BaLiSi (P63/mmc), on the lattice of BaZnSi; DFT-PBEsol; mean distance to the nearest neighbour: 2.812 Å; mean distance from the Li site to its 3 nearest neighbours: 2.483 Å
SrTiPb2O6 (P4mm); MACE-MPA-0 (machine-learned potential) (remark: doubtful: it relaxed to a cell whose proportions differ from the given one's by over 8%); energy of formation: -2.2 eV/atom
AgNi8CuSn2 (P3m1); r2SCAN+rVV10; energy of formation: 0.1 eV/atom
Co2RhNi2Al5 (Amm2), -1% biaxial strain in the (010) plane; DFT-r2SCAN; theoretical band gap: 0.0 eV
Pb2AlBiO6 (Fm-3m); r2SCAN+rVV10; mean electron mass: 0.24 m_e
SrAuBi (P4/nmm); TM (remark: doubtful: it includes the strain energy of another functional's geometry); energy relative to the P-6m2 structure: 20.61 meV/atom
BaLi2GeS4 (P-421m); DFT (LDA) (remark: doubtful: it includes the strain energy of another functional's geometry); energy of formation: -1.1 eV/atom
TiSi3O8 (P2/m), +1% biaxial strain in the (001) plane; DFT-r2SCAN; longest distance from O to its first shell of neighbours: 1.994 Å; strain normal to the (001) plane: -0.941 %
Sc2HfZr3Al6 (C2); DFT-r2SCAN; theoretical band gap: 0.0 eV
Ag4ZnCdO8 (F-43m); DFT-r2SCAN (remark: doubtful: the cells may be in different spin or electronic states, so their differences needn't come from the stated change); density of states within about 0.4 eV of the Fermi level: 0.927 states/eV per atom
Y2CBrCl (P1); rev-vdW-DF2; energy of formation: -1.6 eV/atom
Cu2CdSiS4 (Ama2); DFT-PBEsol; energy of formation: -0.4 eV/atom
Cu4CdHgSn2Te8 (Amm2), at 8 GPa; DFT-PBEsol; volume: 26 Å³/atom
Pb3STeSe (C2/m); DFT-HSE06; theoretical smallest direct gap: 0.876 eV
CaAl2P2 (R-3m), on the lattice of CaAl2As2; DFT-PBEsol; theoretical band gap: 0.2 eV
BaBiCuS3 (Cmcm); DFT-HSE06; theoretical band gap: 2.3 eV
URuGa5 (P4/mmm), +0.8% uniaxial strain along [001]; DFT-PBEsol; mean transverse strain: -0.294 %
InTlF6 (R-3); DFT-PBEsol; volume: 16 Å³/atom
Cu3I2ClBr6 (C2/m); DFT-HSE06; theoretical band gap: 0.0 eV
PbSb2O6 (P-31m), -1.5% biaxial strain in the (0001) plane; LAK; volume: 15 Å³/atom; vs measured: unstrained PbSb2O6 (P-31m): volume = 14.49 Å³/atom (diffraction)
Hf2TiO (Cc); DFT-PBEsol; volume: 16 Å³/atom
GeIBr2 (C2/m), at 2 GPa; HSE06+D3; mean electron mass: 0.76 m_e
niobium arsenide (I41md); WC; theoretical band gap: 0.0 eV; vs measured: band gap = 0 eV (metallic, no gap)
CaSc2Ni (P4/mmm); MACE-MPA-0 (machine-learned potential); volume: 23 Å³/atom